Simulation summary

LuScO3 (R3m), -1.5% axial strain in the [0001] direction; DFT (PBEsol) (remark: without LO-TO splitting); highest phonon wavenumber at q = 0 (without LO–TO splitting): 637 cm⁻¹
rocksalt KCl (Fm-3m); DFT (PBEsol) (remark: without LO-TO splitting); highest phonon wavenumber at q = 0 (without LO–TO splitting): 141 cm⁻¹ [experiment: highest zone-centre phonon 145.4 cm⁻¹]
R8 Si (R-3), -1% biaxial strain in the (0001) plane; DFT (PBEsol) (remark: without LO-TO splitting); highest phonon wavenumber at q = 0 (without LO–TO splitting): 500 cm⁻¹ [experiment: unstrained Si (diamond, Fd-3m): highest zone-centre phonon 520.2 cm⁻¹ (single crystal, 298 K, Raman scattering)]
LiPbSi (P63/mmc); MACE-MPA-0 (machine-learned potential) (remark: without LO-TO splitting); highest phonon wavenumber at q = 0 (without LO–TO splitting): 264 cm⁻¹
LaAl2Ge2 (P-3m1), -1.5% isotropic strain within the (0001) plane; DFT (PBE) (remark: without LO-TO splitting); highest phonon wavenumber at q = 0 (without LO–TO splitting): 291 cm⁻¹
Pd5TlSe (P4/mmm), keeping the Pd5CaSe lattice; MACE-MPA-0 (machine-learned potential) (remark: without LO-TO splitting); highest phonon wavenumber at q = 0 (without LO–TO splitting): 159 cm⁻¹
CoAgAl2 (P4/mmm), -1.2% isotropic strain within the (001) plane; DFT (PBEsol) (remark: without LO-TO splitting); highest phonon wavenumber at q = 0 (without LO–TO splitting): 345 cm⁻¹
NiAl2 (Fm-3m); EAM (force field) (remark: without LO-TO splitting); highest phonon wavenumber at q = 0 (without LO–TO splitting): 240 cm⁻¹
SnPbO3 (Amm2), keeping the SnGeO3 lattice; MACE-MPA-0 (machine-learned potential) (remark: without LO-TO splitting); highest phonon wavenumber at q = 0 (without LO–TO splitting): 732 cm⁻¹
NaSnP (P63mc), +3% isotropic strain within the (10-10) plane; r2SCAN meta-GGA (remark: without LO-TO splitting); highest phonon wavenumber at q = 0 (without LO–TO splitting): 316 cm⁻¹
BaTiTe2H2 (Pmm2); DFT (PBE) (remark: without LO-TO splitting); highest phonon wavenumber at q = 0 (without LO–TO splitting): 1290 cm⁻¹
HfN (Fm-3m), under 9 GPa pressure; DFT (PBEsol) (remark: without LO-TO splitting); highest phonon wavenumber at q = 0 (without LO–TO splitting): 532 cm⁻¹